First-principles data

Sn4GeS5Se5, neutral Se-on-S antisite (site 4 of 5) in a sheet, 30-atom cell
functional: hybrid DFT (HSE06)
calculated widest gap near the Fermi level: 1.401 eV
calculated gap between filled and empty levels: 1.401 eV

At3 Cd1 (C2), I atom occupying an At lattice site (I_At) (site 1 of 4), sublattice concentration 1/24
functional: MS1
calculated widest gap near the Fermi level: 1.701 eV
calculated gap between filled and empty levels: 1.701 eV

Cu2 Mg1 S4 Si1 (Pmn2_1)
functional: DFT-PBEsol
calculated widest gap near the Fermi level: 1.756 eV
calculated gap between filled and empty levels: 1.756 eV
observed: optical gap = 3.2 eV (at an unstated temperature, by diffuse reflectance)

Al1 O6 Sc1 Zn3 (R3m), neutral O monovacancy (V_O) (site 6 of 6), 33-atom host supercell
functional: HISS
calculated widest gap near the Fermi level: 2.602 eV
calculated gap between filled and empty levels: 2.602 eV

magnesium orthosilicate (P-3m1), Ta atom occupying a Mg lattice site (Ta_Mg) (site 1 of 2), sublattice concentration 1/8
functional: hybrid DFT (HSE06)
calculated widest gap near the Fermi level: 4.717 eV
calculated gap between filled and empty levels: 0.882 eV
net spin moment of the cell: 3 μB
observed: undoped Mg2SiO4 (forsterite, Pnma): band gap = 8.7 eV (300 K, normal-incidence specular reflectance)

La1 Mg2 P3 Zn1 (P6_3/mmc)
functional: HISS
calculated widest gap near the Fermi level: 1.336 eV
calculated gap between filled and empty levels: 1.336 eV

Ga1 In7 Se6 Te2 (Pm), neutral Se monovacancy (V_Se) (site 3 of 6), 32-atom host supercell
functional: HISS
calculated widest gap near the Fermi level: 0.918 eV
calculated gap between filled and empty levels: 0.918 eV

CdZn3S2Se2 (P-4m2), P substituting for S, 1 in 8
functional: hybrid DFT (HSE06)
calculated widest gap near the Fermi level: 1.956 eV
calculated gap between filled and empty levels: 0.000 eV

MgVO2 (I41/amd), Ti substituting for V, 1 in 8
functional: r2SCAN-L
calculated widest gap near the Fermi level: 0.389 eV
calculated gap between filled and empty levels: 0.389 eV

Cd2 Pb3 S5 (C2/m), neutral S monovacancy (V_S) (site 3 of 3), 30-atom host supercell
functional: DFT (r2SCAN)
calculated widest gap near the Fermi level: 0.600 eV
calculated gap between filled and empty levels: 0.600 eV

Mg3 N4 Sn1 Sr1 (Cm), neutral Mg monovacancy (V_Mg) (site 3 of 3), 27-atom host supercell
functional: M08-HX
remark: doubtful
calculated widest gap near the Fermi level: 1.760 eV

cadmium diarsenide (I4_122)
functional: EV93
calculated widest gap near the Fermi level: 0.592 eV
calculated gap between filled and empty levels: 0.592 eV
observed: band gap = 1.0 eV (tetragonal)

Ca2 N3 Nb1 (Cmc2_1), neutral Ca monovacancy (V_Ca), 36-atom host supercell
functional: hybrid DFT (HSE06)
calculated widest gap near the Fermi level: 2.479 eV
calculated gap between filled and empty levels: 0.217 eV
net spin moment of the cell: 2 μB
largest spin moment on one atom: 0.593 μB

Cs1 Hg1 Na1 Te2 (C2/m), neutral Hg monovacancy (V_Hg), 30-atom host supercell
functional: HISS
remark: doubtful: the cell, or its vacuum, may be too small for this result
calculated widest gap near the Fermi level: 1.811 eV
calculated gap between filled and empty levels: 1.811 eV

Ta2O5 (Pmmn)
functional: B1WC
calculated widest gap near the Fermi level: 3.694 eV
calculated gap between filled and empty levels: 3.694 eV
observed: Ta2O5 (Amm2): band gap = 4.0 eV (powder, diffuse reflectance)

β-gallium(II) sulfide, Al atom occupying a S lattice site (Al_S), sublattice concentration 1/16
functional: DFT (LDA)
calculated widest gap near the Fermi level: 0.224 eV
calculated gap between filled and empty levels: 0.000 eV
observed: undoped GaS (P63/mmc): band gap = 2.5 eV